First-principles data

According to HSE06@PBE, the MgZn3O4(11-20) surface (P3m1) (6.5 Å thick film) has a theoretical band gap of 3.56 eV. In the lab, Mg0.25Zn0.75O (alloy, wurtzite, P63mc) shows a band gap of 3.8 eV (film, 300 K, optical absorption).
According to r2SCAN+rVV10, GaAlO3 (R-3) (remark: doubtful: it includes the strain energy of another functional's geometry) has a formation energy from the elements of -2.80 eV per atom.
At the PBEsol level, a neutral O vacancy (next to 1 Ga and 3 In) in In2GaAlO6 (P-6m2) (30-atom cell) shows a mean radial displacement of the defect's first coordination shell (positive outward) of -0.032 Å and a maximum host-atom displacement of 0.154 Å.
At the PBE level, a neutral B vacancy (5-fold site) in LaB4C2 (Amm2) (28-atom cell, from the pure elements) shows a defect formation enthalpy ΔH_f of 0.17 eV.
At the r2SCAN level, the (11-20) surface of InAlP2 (R3m) (9.9 Å film) shows an EA of 4.26 eV.
According to r2SCAN, IrNi3GeSi3 (Pm) has a N(E) within ~0.4 eV of E_F of 0.265 states/eV per atom.
According to PBE, a neutral Mo vacancy in TiMo2CrB4 (Amm2) (24-atom cell) has a mean radial displacement of the defect's first coordination shell (positive outward) of -0.022 Å and a maximum host-atom displacement of 0.069 Å.
According to LAK, a H_i^0 center in Na2Si2Se5 (Cmcm) (vs. pure elements, 36 atoms/cell) (remark: doubtful: it includes the strain energy of another functional's geometry) has a defect formation enthalpy ΔH_f of 2.69 eV.
According to PBE, a (0001)-oriented surface of lutetium (Lu) (P63/mmc) (13.7 Å thick film) has a surface energy γ of 1.16 J m⁻².
According to r2SCAN+rVV10, an isolated sheet of Bi2SSe2 (R-3m) (1L nanosheet) has an EA of 5.02 eV.
At the LDA level, a sheet of Sb2Se2Te (R3m) (2 layers) (remark: doubtful) shows an EA of 5.35 eV.
According to PBEsol, the (100) surface of β-Ga2O3 (C2/m) (6.0 Å film) has an ionization energy of 7.10 eV.
At the r2SCAN+D3(BJ) level, NaCuCl2 (P3m1) (remark: without LO-TO splitting) shows an ω_max(Γ) of 248 1/cm.
At the PET-OMAD-S (machine-learned potential) level, Ta3Ti2C5 (C2/m) shows a formation energy from the elements of -0.86 eV per atom.
According to PBE, a Va_Ge^0 center (next to 3 S and 3 Se) in SnGe3SSe3 (R3m) (simulation box of 32 atoms) has a theoretical widest gap in the density of states around E_F of 0.311 eV and a theoretical electronic gap between occupied and empty levels of 0.000 eV.
According to PBE, the wurtzite gallium arsenide(10-10) surface (P63mc) (13.9 Å thick film) has an ionization energy of 4.81 eV. As measured, GaAs (F-43m) has an ionisation energy of 5.47 eV (vacuum-cleaved surface).
At the r2SCAN level, the Si9C(11-20) surface (R3m) (7.4 Å thick film) (remark: doubtful: it includes the strain energy of another functional's geometry) shows a surface energy γ of 1.24 J m⁻².
At the PBE level, the pyrite-type osmium diselenide(001) surface (5.9 Å thick film) (remark: doubtful: it includes the strain energy of another functional's geometry) shows a surface energy γ of 1.08 J m⁻².
At the r2SCAN level, the Ga3InN4(010) surface (Cm) (6.6 Å thick film) (remark: doubtful: it includes the strain energy of another functional's geometry) shows a surface energy γ of 1.61 J m⁻².
According to HSEsol, rock salt potassium fluoride has a theoretical band gap of 8.20 eV. When it is measured, the optical gap is 9.8 eV (lowest absorption peak).
According to revPBE+D3, a (110)-oriented film of aluminum arsenide (AlAs) (thickness of about 14 Å, with substitution of the outermost As by Sb) has a theoretical band gap of 0.34 eV.
At the WC level, a Mo_Ta center in Li2TaNbO6 (R3) (substituted fraction x = 1/4) shows a theoretical widest gap in the density of states around E_F of 2.421 eV and a theoretical electronic gap between occupied and empty levels of 0.000 eV.
At the PBEsol level, the TiMoSi4(110) surface (F222) (6.1 Å thick film) shows a theoretical band gap of 0.00 eV.
At the PBE level, the TiSiGe(110) surface (F222) (4.3 Å thick film) shows a surface energy γ of 1.64 J m⁻².